Computed values

Calculations on the point defect Sb_i^{0} in Al6As5Sb (space group R3) (48-atom cell) with HSE12s yield a calculated largest eigenvalue gap in the neighborhood of the Fermi level of 0.762 eV, a calculated E_gap (HOMO-LUMO) of 0.579 eV, a net μ_spin per cell of 1 μB and a maximum site-projected spin moment of 0.308 μB. Calculations on the point defect V_Zn^{0} (site 4 of 5) in ordered Cd0.25Hg0.125Zn0.625S (space group P1) (32-atom cell) with hybrid DFT (HSE06) yield a calculated largest eigenvalue gap in the neighborhood of the Fermi level of 2.405 eV and a calculated E_gap (HOMO-LUMO) of 0.000 eV. Experiment gives undoped Cu2CdGeS4 (Pmn21) a band gap of 2.04 eV (powder, external quantum efficiency edge). With DFT (r2SCAN), we obtain for the point defect Au_Cd in wurtzite-stannite copper cadmium germanium sulfide (25% Au) a calculated largest eigenvalue gap in the neighborhood of the Fermi level of 0.842 eV and a calculated E_gap (HOMO-LUMO) of 0.000 eV. Calculations on a neutral Mo-on-Cr antisite in CrMoF6 (space group R-3) (32-atom cell) with hybrid DFT (HSE06) (remark: doubtful: the run may have ended in a false, metastable or unconverged electronic or spin state) yield a calculated largest eigenvalue gap in the neighborhood of the Fermi level of 2.164 eV, a calculated E_gap (HOMO-LUMO) of 2.164 eV and a net μ_spin per cell of 22 μB.